First-principles data

With PBE, we obtain for ordered Hf0.5Ti0.5O2 (Pc, No. 7) (uniaxial [010] strain of +3.6%, laterally clamped) an average nearest-neighbor distance ⟨dNN⟩ of 1.938 Å and a min. O–1NN distance of 1.853 Å. Calculations on GaB3N3As (Pmm2, No. 25) with PBE+D3(BJ) yield an atomic volume of 12.3 Å3/atom. With r²SCAN, we obtain for NbCoCu (Imma) (remark: doubtful: the cells may be in different spin or electronic states, so their differences needn't come from the stated change) a ΔHf of 0.02 eV atom⁻¹. Calculations on B2 ruthenium monoaluminide (Pm-3m, No. 221) with revTPSS yield an atomic volume of 13.2 Å3/atom. Experimentally, it has a volume of 13.39 Å³/atom (diffraction).